[G0W0 with spin-orbit coupling] gamma-Ge3N4 (Fd-3m): computed band gap E_g = 3.57 eV
[DFT-HSE06] TiCu₄Se₄ (I4̄2m, tetragonal): computed band gap E_g = 2.09 eV; vs expt.: TiCu4Se4 (cubic, sulvanite-related 2x2x2 superstructure, F-43c): band gap = 1.15 eV (film, spectroscopic ellipsometry)